1. Zn₂SiO₄ phase II, applied [110]–[001] shear of +4.5%: DFT-PBE energy relative to the unstrained cell 4.974 meV/atom, shear stress 2.981 GPa
2. Co₃Ga₂Sn₂ intermetallic (Cm): SevenNet-l3i5 (machine-learned potential) volume 16.3 Å³ per atom
3. magnesium cadmium zinc telluride (Mg₂CdZnTe₄) (Pm): DFT-r2SCAN formation energy -0.80 eV per atom
4. LaYAl2O6 (R32), +2.4% biaxial strain in the (0001) plane: DFT-PBE lattice constant a 5.491 Å, lattice constant c 12.86 Å, density 5.603 g/cm³, mean distance to the nearest neighbour 2.032 Å, shortest distance from Y to its first shell of neighbours 2.321 Å, longest distance from Y to its first shell of neighbours 2.321 Å
5. Ga₂NP (P3m1): rSCAN density of states within about 0.2 eV of the Fermi level 0.064 states/eV per atom
6. hafnium niobium nitride (HfNbN₂) (P6̄m2), +1.5% equibiaxial strain in (0001): DFT-PBE strain normal to the (0001) plane -0.783 %
7. Co2NiSi6 (Immm), at 20 GPa: DFT-PBE density of states within about 0.2 eV of the Fermi level 0.194 states/eV per atom
8. NiCoIn intermetallic (P6₃/mmc): DFT-PBEsol density of states within about 0.2 eV of the Fermi level 1.291 states/eV per atom, spin polarisation near the Fermi level -47.41 %, largest spin moment on one atom 0.740 μB
9. GaAlN2 (P3m1), P3m1 order with 17% unlike pairs: PET-MAD-S 1.6 (machine-learned potential) formation energy -1.16 eV per atom
10. CsLaNb2O7 (P4/mmm), -1% uniaxial strain along [100]: RPBE hole mass (harmonic mean over directions) 1.520 m_e
11. manganese rhodium nickel germanide (MnRhNiGe) (F4̄3m): RPBE density of states within about 0.2 eV of the Fermi level 0.839 states/eV per atom, mean Fermi velocity 3.493 10⁵ m/s, spin polarisation near the Fermi level -35.86 %, largest spin moment on one atom 3.793 μB
12. gold copper iron arsenide (AuCuFe₂As₂) (P4̄m2): PET-OMat-S (machine-learned potential) volume 15.2 Å³ per atom
13. ordered Cd₀.₅Zn₀.₅Se (P3m1): PW91 (remark: without LO-TO splitting) highest zone-center phonon frequency 206 cm⁻¹
14. CaCu5-type LaCu5 (P6/mmm): vdW-DF2 volume 17.4 Å³ per atom
15. SnPb₄Se₃Te₂ (Cm): PW91 (remark: doubtful) hole mass (harmonic mean over directions) 0.113 m_e
16. orthorhombic tridymite (SiO₂) (C222₁): BKS (force field) (remark: without LO-TO splitting) highest zone-center phonon frequency 1266 cm⁻¹ [lab value: SiO2 (rutile (stishovite), P42/mnm): highest zone-centre phonon 967 cm⁻¹ (Raman scattering)]
17. RuAsP (Pmn2₁): PET-MAD-S 1.6+D3(BJ) (machine-learned potential) (remark: without LO-TO splitting) highest zone-center phonon frequency 439 cm⁻¹
18. Ni₂Co₂SiGe₃ (Pm), under uniaxial strain of -2% in the [010] direction: MACE-MPA-0 (machine-learned potential) energy relative to the unstrained cell 0.860 meV/atom, uniaxial stress, positive in tension -1.058 GPa
19. CsCl-type GaIr, with the lattice vectors of IrAl: SevenNet-0 (machine-learned potential) bulk modulus 252 GPa
20. sellaite (MgF₂): DFT-PBEsol volume 10.9 Å³ per atom [lab value: volume 10.73 Å³/atom (diffraction)]
21. PdPtSe₃S (P2₁), under uniaxial strain of +1.5% in the [010] direction: DFT-PBEsol calculated band gap 0.15 eV
22. ordered Sn₀.₂Si₀.₃Ge₀.₅ (I4̄m2): MACE-MPA-0 (machine-learned potential) (remark: without LO-TO splitting) highest zone-center phonon frequency 304 cm⁻¹
23. CoPtNi₆ intermetallic (Fm3̄m): DFT-r2SCAN density of states within about 0.2 eV of the Fermi level 0.802 states/eV per atom, spin polarisation near the Fermi level -64.21 %, largest spin moment on one atom 1.959 μB
24. NaBO₂ (P2₁/c): WC (remark: doubtful: it includes the strain energy of another functional's geometry) formation energy -2.26 eV per atom [lab value: NaBO2 (R-3c): formation enthalpy -977 kJ/mol (298 K)]
25. tungsten titanium oxide (WTiO₄) (Pmn2₁): DFT-PBEsol volume 10.8 Å³ per atom
26. CoFe intermetallic (Cmmm), under uniaxial strain of -0.5% in the [001] direction: MEAM (force field) energy relative to the unstrained cell 0.200 meV/atom, uniaxial stress, positive in tension -1.115 GPa
27. BaSrZr2O6 (Cmmm): DFT-PBEsol energy relative to the Amm2 structure -3.20 meV/atom
28. BeHgZn2Te4 (Pm): MACE-MPA-0 (machine-learned potential) bulk modulus 47 GPa
29. PtZrS₂Se₂ (P3̄m1), with the lattice vectors of TiPtS₂Se₂: rev-vdW-DF2 density of states within about 0.2 eV of the Fermi level 0.208 states/eV per atom
30. AgNa₃H₄O₄ (Cm), under uniaxial strain of -1.5% in the [010] direction: HSE06@PBE calculated band gap 2.77 eV
31. platinum sulfide (PtS₂) (P3̄m1), -1% equibiaxial strain in (0001): PBE+D3(BJ) strain normal to the (0001) plane 1.786 %
32. titanium chromium nitride (Ti₂CrN₃) (Immm), -1.6% equibiaxial strain in (001): DFT-PBEsol density of states within about 0.2 eV of the Fermi level 0.353 states/eV per atom, spin polarisation near the Fermi level -21.51 %, largest spin moment on one atom 1.919 μB, energy relative to the unstrained cell 9.343 meV/atom, mean in-plane stress, positive in tension -10.04 GPa